Crystal  Symmetry  Case  Functional  Remark  Result
MgCd3Te4  R3m  -  r²SCAN  -  net magnetic moment μ 0.00 μB per atom
trigonal Ni2Hf3S6  P31m  -  r²SCAN  -  net magnetic moment μ 0.00 μB per atom
monoclinic Si16C15N(001) slab  Cm  -  r²SCAN  may be polar  surface energy σ 3.18 J m⁻²
rhombohedral BaSb2Te4  R-3m  neutral Sb vacancy defect  r2SCAN+rVV10  -  vacancy-induced change in total magnetic moment 0.00 Bohr magnetons
tetragonal Li3In2AlTe6  I-42d  -  r2SCAN+rVV10  -  G-modulus 12 GPa; E 33 GPa
tetragonal NaLiCa2Lu2Si2O8F4  I41/acd  -  an estimate of Ce³⁺'s light (PBEsol ΔSCF and a learned potential's force constants)  -  estimated Stokes shift of the Ce³⁺ emission 0.24 eV; predicted full width at half maximum of each of the two Ce³⁺ emission sub-bands at 300 K 201 meV
ZrCu2Si2  P4/nmm  -  r²SCAN  -  ρ 6.36 g/cm³; formation energy with respect to competing phases 85 meV per atom; cohesive energy (E_coh) 4.98 eV per atom; total density of states (TDOS) at EF 0.14 per eV per atom
hexagonal CaY3CuAu3Si4(10-11) slab  P63/mmc  -  GGA-PBEsol  -  surface energy σ 1.24 J m⁻²